DFT results

At the DFT-HSE06 level, monoclinic terbium tantalate (TbTaO4) in P2/c, monoclinic (remark: 4f levels left out) shows a theoretical least direct gap of 6.13 eV and a theoretical band gap with spin-orbit coupling of 5.66 eV. When TbTaO4 (C2/c) is measured, the band gap is 4.0 eV (optical transmittance).

According to r2SCAN+rVV10, zircon-type dysprosium arsenate has a volume of 12.9 Å³/atom. Experimentally, it has a volume of 13.10 Å³/atom (diffraction).

At the DFT-r2SCAN level, BaMn3O6 in C2/m (remark: the magnetic order is undecided) shows a largest atomic moment of 3.17 μB, a magnetisation of 0.39 T, a size of the spin polarisation at Fermi level of 34 % and a lead of parallel spins over the best other order of -21 meV per magnetic atom.

According to DFT-r2SCAN, interstitial H in V2SiO7 in Pa-3 has a binding energy of one added H atom of -0.09 eV, a volume that one added H atom takes up of 0.4 Å³ and a change of the cell's net moment with one H atom added of 1 μB.